According to DFT (PBE), Nb on the Ti site in Ta3TiC4 (Pm-3m) (1/4 substitution) has a unit-cell parameter a of 4.456 Å, an average distance from the dopant site to its 6 nearest neighbors of 2.259 Å and a ΔV_atom/V_atom of 0.524 %.
At the DFT (PBE) level, LiSr2CoN2 (P42/mnm) shows a unit-cell parameter a of 5.387 Å and a unit-cell parameter c of 7.365 Å. Experimentally, it has a = 5.424, c = 7.307 Å (single crystal, 293 K, single-crystal X-ray diffraction).